Computed values

Within HSE06 hybrid DFT, RuGa2 [P4/mmm] is found to have a computed VBM–CBM gap of 0.0 eV. In the lab, RuGa2 (Fddd) shows an optical gap of 0.85 eV (300 K, direct).
SbInF6 [R-3] ((0001) plane strained biaxially by -2.25%, remaining dimensions unchanged) was studied in DFT (PBEsol), where its strain energy equals 2.501 meV per atom and its average in-plane stress (σ_xx + σ_yy)/2 (tensile > 0) equals -0.372 GPa.
Within GW (G0W0 from HSE06), ZnSiO3 [Amm2] (on the lattice of ZnGeO3) is found to have a computed VBM–CBM gap of 5.9 eV.
Pb5Se4Te [Immm] was studied in PET-OMat-S (machine-learned potential), where its atomic volume equals 31 Å3/atom.
PtCu5 [P4/mmm] was studied in PET-OMAD-S (machine-learned potential), where its E_form equals 0.0 eV/atom.
W2CoAg [Pmm2] (under 8 GPa) was studied in DFT-LDA, where its near-Fermi-level density of states (DOS, window half-width ≈ 0.2 eV) equals 0.804 states/eV per atom and its Fermi-surface average of v_F equals 3.345 10⁵ m/s.
LiAgBa2Te2F2 [P-4m2] (at the lattice parameters of LiAgPb2Te2F2) was studied in DFT (PBEsol), where its elastic modulus C33 equals 73.70 GPa, its elastic modulus C44 equals 38.10 GPa, its isotropic Poisson ratio (VRH) equals 0.323, its longitudinal wave speed c_L in a polycrystal equals 4.066 km/s, its polycrystalline shear wave velocity equals 2.078 km/s and its θ_D^el equals 249.0 K.
Y4SeS2 [R-3m] was studied in r2SCAN+D3(BJ)-ATM, where its atomic volume equals 24 Å3/atom.
Within DFT (PBEsol), Cs4CrGeBr12 [R-3m] (-3% uniaxial strain along [0001]) is found to have an atomic volume of 32 Å3/atom.
Within DFT (PBEsol), Cs2LiCrH6 [P-3m1] is found to have an electron band mass of 1.43 mₑ.
Within PET-OMat-S (machine-learned potential), AlB6P7 [R3] is found to have a Hill-averaged shear modulus G_H of 116.6 GPa, a Hill-averaged Young's modulus of 271.0 GPa, an elastic modulus C11 of 297.4 GPa, an elastic modulus C12 of 52.55 GPa, an elastic modulus C13 of 46.09 GPa and an elastic modulus C33 of 320.6 GPa.
Within DFT (PBEsol), cubic ScPb2TaO6 is found to have an E_form of -2.4 eV/atom.
RbKCdTe [F-43m] was studied in DFT-LDA, where its E_form equals -0.6 eV/atom.
Gd3Pd3AlGa2 [Amm2] was studied in DFT (PBEsol), where its ρ equals 9.079 g/cm3, its average nearest-neighbor distance equals 2.747 Å, its lattice parameter along the a axis equals 4.003 Å, its unit-cell parameter b equals 12.36 Å, its c lattice constant equals 7.080 Å and its average of the 9 shortest interatomic distances from the Pd site equals 2.828 Å.
Within optB86b-vdW, Fe5Si [C2/m] (without spin polarization) is found to have a computed VBM–CBM gap of 0.0 eV.
Within DFT (PBEsol), LiCaLuF6 [P3] is found to have a ρ of 5.586 g/cm3, an average nearest-neighbor distance of 2.168 Å, a lattice parameter along the a axis of 5.706 Å, a c lattice constant of 3.542 Å and an average of the 6 shortest interatomic distances from the Li site of 2.148 Å.
Within DFT-LDA, Pb4CdSe2Te3 [R3m] is found to have a hole effective mass (harmonic mean over directions) of 0.557 mₑ.
Ti5Ru3 [P4/mmm] was studied in WC, where its near-Fermi-level density of states (DOS, window half-width ≈ 0.2 eV) equals 0.726 states/eV per atom.
TiNi4Pt [F-43m] (under 10 GPa) was studied in PBEsol+DMFT, where its computed VBM–CBM gap equals 0.0 eV.
Ni2Se3 [R-3] was studied in HSE06 hybrid DFT, where its computed VBM–CBM gap equals 0.0 eV.
Within PET-MAD-S 1.6+D3(BJ) (machine-learned potential), BeMg3S2Se2 [R3m] is found to have a Hill-averaged shear modulus G_H of 22.12 GPa, a Hill-averaged Young's modulus of 58.93 GPa, an elastic modulus C11 of 92.43 GPa, an elastic modulus C12 of 40.42 GPa, an elastic modulus C13 of 36.63 GPa and an elastic modulus C33 of 116.2 GPa.
BeO [F-43m] was studied in DFT (PBEsol), where its atomic volume equals 7 Å3/atom. Experimentally, BeO (P63mc) has a volume of 6.90 Å³/atom (diffraction).
rock-salt gallium phosphide [Fm-3m] was studied in DFT (PBEsol), where its atomic volume equals 16 Å3/atom. As measured, GaP (F-43m) has a volume of 20.24 Å³/atom (diffraction).
TaPd7 [I4/mmm] was studied in GFN1-xTB (tight binding), where its Hill-averaged shear modulus G_H equals 53.92 GPa, its Hill-averaged Young's modulus equals 145.9 GPa, its elastic modulus C11 equals 225.6 GPa, its elastic modulus C12 equals 132.3 GPa, its elastic modulus C13 equals 139.7 GPa and its elastic modulus C33 equals 217.1 GPa.